Computed values

1. orthorhombic TiNbTaC3 (Imm2, #44): SevenNet-l3i5 (machine-learned potential) (remark: without LO-TO splitting) highest optical phonon frequency at Γ 649 cm^-1
2. tetragonal AgBSe2 (I-42d, #122): LDA effective mass of electrons 0.21 m_e
3. tetragonal Ba2ScO3F (P4/nmm, #129): r²SCAN+D3(BJ)-ATM (remark: doubtful: it includes the strain energy of another functional's geometry) formation enthalpy -3.60 eV atom⁻¹
4. orthorhombic MgCd3SeS3 (Amm2, #38): PBEsol directionally averaged hole effective mass (harmonic mean) 0.309 m_e, VRH shear modulus G 16.84 GPa, Young's modulus (Voigt–Reuss–Hill average) 46.05 GPa, maximum phonon frequency at Γ (simulation cell) 313.0 cm^-1, isotropic Poisson ratio (VRH) 0.367, longitudinal sound velocity v_l (polycrystalline) 4.247 km s⁻¹
5. tetragonal Mn4Al4SiGe3 (I4mm, #107): PBEsol bulk modulus K 141 GPa
6. orthorhombic Ga2TaAsO8 (Cmmm, #65): r2SCAN calculated direct gap E_g,dir 1.822 eV
7. NiAs-type BaO (P63/mmc), -1.2% uniaxial strain along [1-100]: PBEsol+D3(BJ)+SOC strain energy per atom 0.664 meV atom⁻¹, uniaxial stress (tension positive) -0.913 GPa
8. monoclinic AuTlI4 (C2/m, #12): HSE06 calculated bandgap energy 0.92 eV
9. trigonal SiBiSe3 (P-31m, #162): optPBE-vdW V/N 29.0 A^3/atom
10. rhombohedral FrYSe2 (R-3m, #166): MS0 directionally averaged hole effective mass (harmonic mean) 0.546 m_e
11. cubic BaSi2 (P4_332, #212), (111)-plane biaxial strain: +2%: MACE-MPA-0 (machine-learned potential) minimum optical phonon frequency ω_min at the Γ point (imaginary modes negative) 62.17 cm^-1
12. cubic ZrNbV4 (F-43m, #216), at the lattice parameters of TaNbV4: r2SCAN mean NN distance 2.657 Å, mean distance between the zirconium site and the 16 closest atoms 2.981 Å
13. monoclinic Mg2Si2PSbAs2 (C2, #5), (001)-plane biaxial strain: -1.5%: HSE06 calculated direct gap E_g,dir 1.506 eV
14. 3R-WS2 (R3m, #160), [1-100], [11-20] shear strain component = +3%: r²SCAN+D3(BJ) minimum optical phonon frequency ω_min at the Γ point (imaginary modes negative) 296.8 cm^-1, κ_l,avg (300 K) 131.9 W/m-K, basal-plane (⊥ c) lattice thermal conductivity at T = 300 K 196.1 W/m-K, κ_l,avg (300 K, no isotope scattering) 176.8 W/m-K [observed: unstrained WS2 (P63/mmc): thermal conductivity = 53 W/(m K) (bilayer), thermal conductivity = 124 W/(m K) (in the basal plane, 295 K)]
15. monoclinic K2S2O5 (P2_1/m, #11), (001)-plane biaxial strain: -1.5%: PBEsol V/N 17.5 A^3/atom [observed: unstrained K2S2O5 (P21/m): volume = 17.50 Å³/atom (diffraction)]
16. orthorhombic CaMgSn (Pnma, #62): PBEsol V/N 26.3 A^3/atom [observed: volume = 26.68 Å³/atom (diffraction)]
17. Hg2SnSiP4 (I-4): LDA directionally averaged hole effective mass (harmonic mean) 0.153 m_e
18. rhombohedral CdNiC2O6 (R-3, #148), (0001)-plane biaxial strain: -2%: PBEsol largest single-site spin moment (m_max) 1.585 μB, strain energy per atom 5.960 meV atom⁻¹, average in-plane stress (tensile positive) -4.789 GPa
19. hexagonal ZrZnSn (P6_3/mmc, #194): HSE06 V/N 19.7 A^3/atom
20. monoclinic InSbS2Se (P2_1/m, #11): PET-OMat-S+D3(BJ) (machine-learned potential) V/N 25.4 A^3/atom
21. trigonal Sc2C (P-3m1, #164): PBEsol near-Fermi-level density of states (DOS, window half-width ≈ 0.2 eV) 0.910 states/eV per atom, mean Fermi speed 2.123 10⁵ m/s
22. monoclinic Y2TaNbO8 (P2, #3): SevenNet-0+D3(BJ) (machine-learned potential) bulk modulus K 143 GPa
23. hexagonal MoP: PET-OMAD-S (machine-learned potential) V/N 14.1 A^3/atom [observed: volume = 14.35 Å³/atom (diffraction)]
24. tetragonal AgIrCu (P4/nmm, #129): PET-OMat-S (machine-learned potential) minimum optical phonon frequency ω_min at the Γ point (imaginary modes negative) 52.81 cm^-1